First-principles data

PBE run on Mn2FeCo3Ni6 (space group Pmm2, #25) finished: volume per atom = 11.2 Å³/atom
PET-OMAD-S (machine-learned potential) run on gallium(III) nitride (space group P63/mmc, #194) finished: volume per atom = 9.6 Å³/atom [experiment: GaN (P63mc): volume = 11.52 Å³/atom (diffraction)]
PBE run on ordered ZnS0.5Se0.5 (space group Ima2, #46) finished: volume per atom = 21.7 Å³/atom
PBEsol run on TaNb3CrN5 (space group R3m, #160), external pressure of 4 GPa finished: volume per atom = 9.9 Å³/atom
LAK run on BiRuO3 (space group R3c) (remark: doubtful: it relaxed to a cell whose proportions differ from the given one's by over 8%) finished: volume per atom = 13.1 Å³/atom
RPBE run on sodium arsenide (space group P63/mmc, #194) finished: volume per atom = 26.8 Å³/atom [experiment: volume = 25.17 Å³/atom (diffraction)]
PBEsol run on ordered Ge0.25Si0.75 (space group R3m, #160), +3% biaxial strain parallel to (0001) finished: volume per atom = 22.1 Å³/atom
PW91 run on Sn2HfTiO6 (space group Amm2) finished: volume per atom = 13.9 Å³/atom
PBE+D3(BJ) run on HgSiN2 (space group P-6m2, #187) finished: volume per atom = 14.5 Å³/atom
SevenNet-l3i5 (machine-learned potential) run on LaWSb3 (space group Pbcm, #57) finished: volume per atom = 26.2 Å³/atom
r2SCAN run on B2 cesium bromide finished: volume per atom = 40.5 Å³/atom
PBE run on cubic scandium trifluoride finished: volume per atom = 16.7 Å³/atom [experiment: volume = 16.15 Å³/atom (300 K, diffraction)]